PdCuSn₂ [Pnnm, No. 58]
functional: GGA-PBE
volume: 21 A^3/atom

chalcopyrite AgGaS2 [I-42d]
functional: PET-OMAD-S (machine-learned potential)
volume: 21 A^3/atom
lab value: volume 21.30 Å³/atom (diffraction)

Au₄CuAgSn₆ [P3m1, No. 156]
functional: GGA-PBEsol
volume: 22 A^3/atom

B2 ruthenium aluminide
functional: PET-MAD-S 1.6 (machine-learned potential)
volume: 13 A^3/atom
lab value: volume 13.39 Å³/atom (diffraction)

Zr₄O₄TeS₃ [R3, No. 146]
functional: GGA-PBE
volume: 17 A^3/atom

LiFeSSe [P3m1, No. 156]
functional: LDA
volume: 17 A^3/atom

rock-salt tin arsenide [Fm-3m, No. 225]
functional: MACE-MPA-0 (machine-learned potential)
volume: 24 A^3/atom

ordered InP₀.₂As₀.₄Sb₀.₄ [R3m, No. 160]
functional: PET-MAD-S 1.6 (machine-learned potential)
volume: 30 A^3/atom